Simulation summary

Crystal & Space group & System & experiment & Theory & Remark & Result \\
\hline
CdZnSn$_{2}$O$_{6}$ & R3 & +3.38% shear deformation between [1$\bar{1}$00] and [0001] & - & r²SCAN & - & calculated direct band gap 2.029 eV \\
MoRe$_{3}$S$_{4}$Te$_{4}$ & R3m & - & - & GGA-PBE & doubtful: it includes the strain energy of another functional's geometry & E$_{form}$ -0.44 eV per atom \\
Co$_{6}$SiBi$_{4}$ & P6$_{3}$/mmc & - & - & GGA-PBE & - & E$_{form}$ 0.26 eV per atom \\
SnPbGe$_{2}$ & P$\bar{4}$m2 & - & - & DFT-LDA & - & calculated band-gap energy 0.00 eV \\
In$_{2}$GaSb$_{3}$ & Imm2 & - & - & DFT-LDA & - & E$_{form}$ -0.09 eV per atom \\
Hf$_{10}$MnSb$_{5}$ & I422 & - & - & GGA-PBE & - & maximum local spin moment 1.930 μ_B \\
As$_{3}$AlB$_{2}$N$_{6}$ & Amm2 & - & - & rev-vdW-DF2 & - & E$_{form}$ 0.27 eV per atom \\
TaNb$_{2}$WO$_{8}$ & P$\bar{1}$ & under uniaxial strain of -2% in the [010] direction & - & PET-OMat-S (machine-learned potential) & - & atomic volume 12.3 Å³/atom \\
Cs$_{2}$NiO$_{2}$ & I4/mmm & (001) in-plane biaxial strain of -2.4% & - & HSEsol & - & maximum local spin moment 1.386 μ_B \\
HfTaCSi & R3m & at 10 gigapascals & - & WC & - & near-Fermi-level density of states (DOS, window half-width ≈ 0.2 eV) 0.627 states/eV per atom; Fermi velocity averaged over the Fermi surface 4.134 10⁵ m/s \\
baddeleyite-type titanium dioxide & P2$_{1}$/c & - & TiO2 (anatase, I41/amd): smallest direct gap 3.5 eV & HSEsol & - & calculated direct band gap 3.731 eV \\
CaGa$_{2}$ & P6$_{3}$/mmc & (0001) in-plane biaxial strain of +2% & - & r²SCAN & - & atomic volume 21.5 Å³/atom \\
NaMg14V & P-6m2 & - & - & WC & - & magnetic moment per atom 0.20 μ_B/atom \\
CeAu4Si2 & Cmmm & +3% biaxial strain in the (100) plane & - & r²SCAN & - & maximum local spin moment 0.961 μ_B \\
InBSb$_{2}$ & R3m & - & - & PET-MAD-S 1.6 (machine-learned potential) & - & atomic volume 25.7 Å³/atom \\
chalcopyrite magnesium silicon phosphide & - & - & - & GGA-PBE & - & static relative permittivity 11.1 \\
B$_{6}$N$_{5}$P & P$\bar{6}$m2 & - & - & PBE+D3(BJ) & - & a-axis lattice constant 2.651 Å; length of lattice vector c 20.02 Å; mass per unit volume 2.260 g cm⁻³; mean distance to the closest neighbouring atom 1.531 Å \\
CaZnPt$_{2}$F$_{12}$ & P$\bar{1}$ & - & - & PET-MAD-S 1.6 (machine-learned potential) & - & E$_{form}$ -2.28 eV per atom \\
HfCrN$_{2}$ & P3m1 & - & - & r²SCAN & not the ground state & magnetic moment per atom 0.67 μ_B/atom \\
MnVAs$_{2}$ & P$\bar{3}$m1 & - & - & GGA-PBEsol & - & near-Fermi-level density of states (DOS, window half-width ≈ 0.2 eV) 0.781 states/eV per atom; Fermi velocity averaged over the Fermi surface 2.662 10⁵ m/s; DOS spin polarization near E$_{F}$ -16.73 %; maximum local spin moment 2.369 μ_B \\
MoReS3Se & P3m1 & - & - & PBE+D3(BJ) & - & atomic volume 17.7 Å³/atom \\
Ir$_{2}$NiCoAl$_{8}$ & C222 & - & - & GGA-PBEsol & - & atomic volume 14.9 Å³/atom \\
wurtzite InSb & P63mc & - & InSb (zinc blende, F-43m): band gap 0.23 eV (literature experimental data extrapolated to 0 K) & r²SCAN & doubtful: so small a gap may close between the k-points & calculated band-gap energy 0.05 eV \\
lithium metaarsenate (LiAsO$_{3}$) & R$\bar{3}$c & (0001) in-plane biaxial strain of +1% & unstrained LiAsO3 (R-3): volume 9.48 Å³/atom (diffraction) & SevenNet-0 (machine-learned potential) & - & atomic volume 11.9 Å³/atom \\